TPSSh run on rutile germanium oxide, -2.25% equibiaxial strain in (110) finished: calculated smallest direct gap = 3.631 eV [measured: unstrained GeO2 (rutile, P42/mnm): band gap = 4.6 eV (single crystal, spectroscopic ellipsometry)]
PBE0-1/3 run on CuAu-ordered InGaSb2 finished: calculated smallest direct gap = 1.328 eV [measured: Ga0.5In0.5Sb (alloy, F-43m): band gap = 0.34 eV]
B1WC run on rhombohedral NaAlSbH (space group R3m, No. 160) finished: calculated smallest direct gap = 2.963 eV
TASK run on monoclinic AlGa2AsO7 (space group Cm, No. 8) finished: calculated smallest direct gap = 5.122 eV